Computed values

When the (010) surface of Ca2PtZn (Amm2) (6.3 Å thick film) is calculated with GGA-PBE, the surface energy is 0.74 J/m².
We ran rev-vdW-DF2 on a sheet of TaWS4 (Cm) (1 layer) and found that its density of states within about 0.2 eV of the Fermi level is 0.417 states/eV per atom.
We ran r2SCAN+D3(BJ) on HfTiSe2Te2 (P3m1) and found that its lattice constant a is 3.758 Å and its lattice constant c is 12.87 Å.
When a 2D form of Pt2Pd2Se4TeS3 is calculated with r²SCAN, the hole mass (harmonic mean over directions) is 1.052 m_e and the energy of mixing from PtPdSe2S2 and PtPdSe2Te2 as such sheets is 4.456 meV/atom.
We ran PET-OMat-S (machine-learned potential) on Hf2TiNb2C2N3 (Imm2) and found that its energy of formation is -1.21 eV per atom.
We ran GGA-PBE on Mg12Zn12S11ClSe12 (P3m1) and found that its lattice constant a is 8.133 Å and its lattice constant c is 19.91 Å.
We ran GGA-PBEsol on the (10-11) surface of Ir4Cd (R-3m) (9.5 Å thick film) and found that its density of states within about 0.2 eV of the Fermi level is 1.115 states/eV per atom.
When a 2D form of SnSSe (P3m1) (5L) is calculated with r2SCAN+D3(BJ), the calculated band gap is 0.92 eV. Experimentally, SnSSe (alloy, P-3m1) has a band gap of 1.59 eV (nanostructure, diffuse reflectance).
When the (11-20) surface of Ta2W2CN3 (P3m1) (5.8 Å thick film) is calculated with GGA-PBEsol, the density of states within about 0.2 eV of the Fermi level is 0.544 states/eV per atom.
When the (110) surface of galena (PbS) (Fm-3m) (4.2 Å thick film) is calculated with GGA-PBE, the ionization potential is 4.83 eV. When PbS (Fm-3m) is measured, the ionisation energy is 5 eV (photoemission threshold).
We ran PBE+D3(BJ) on a 2D form of 1T-HfS2 (5L) and found that its mean distance to the nearest neighbour is 2.536 Å, its height between the outermost atoms is 25.91 Å and its mean spacing of the layers is 5.749 Å.
We ran AM05 on the (110) surface of Nb2W3 (C2/m) (8.5 Å thick film) (remark: doubtful: it includes the strain energy of another functional's geometry) and found that its surface energy is 3.58 J/m².
We ran GGA-PBEsol on the (001) surface of scheelite-type CaMoO4 (I41/a) (8.5 Å film) and found that its calculated smallest direct gap is 3.338 eV. As measured, bulk CaMoO4 (I41/a) has a band gap of 4.76 eV (single crystal, optical absorption edge).
We ran GGA-PBEsol on the (100) surface of MnP-type NiSi (Pnma) (7.7 Å film) and found that its surface energy is 2.42 J/m².
When a neutral arsenic monovacancy (site 4 of 4) in Ba2As2Se5 (P2_1) (36 atoms per supercell) is calculated with GGA-PBE, the net spin moment of the cell is 1.003 μB and the largest spin moment on one atom is 0.205 μB.
We ran PBE0@PBE on a 2D form of ordered Sn0.75Ge0.25O (P2_1) (1-layer-thick film) and found that its calculated smallest direct gap is 4.033 eV.
When the (110) surface of Fe (Fm-3m) (10.8 Å thick film) is calculated with GGA-PBEsol (remark: doubtful), the surface energy is 3.62 J/m². When Fe (bcc, Im-3m) is measured, the mean surface energy is 2.1 J/m².
When Ti2Sb (I4/mmm) is calculated with PET-OMat-S (machine-learned potential), the energy of formation is -0.47 eV per atom.
We ran LDA on ordered GaP0.8Sb0.2 (I-4m2) and found that its calculated band gap is 0.72 eV.
We ran GGA-PBE on ordered Hf0.5Zr0.5C (R-3m) (biaxially strained by +1% in the (0001) plane ({111} in cubic notation)) and found that its density of states within about 0.4 eV of the Fermi level is 0.158 states/eV per atom.
We ran GGA-PBEsol on a neutral cobalt monovacancy in A15 V3Co (32-atom host supercell, Co-rich regime) and found that its defect formation energy is 3.93 eV.
When the (110) surface of rutile IrO2 (6.4 Å thick film) is calculated with RPBE, the density of states within about 0.2 eV of the Fermi level is 0.657 states/eV per atom.
When a neutral selenium monovacancy in ordered MoSe0.5Te1.5 (P3m1) (24-atom supercell, referenced to the pure elements) is calculated with SevenNet-0 (machine-learned potential) (remark: doubtful: it includes the strain energy of another functional's geometry), the defect formation energy is 2.82 eV.
When a phosphorus dopant on a selenium site in HfZrCSe (R3m) (-2.4% equibiaxial strain parallel to (0001), P doping level 25%) is calculated with SCAN, the density of states within about 0.4 eV of the Fermi level is 0.232 states/eV per atom.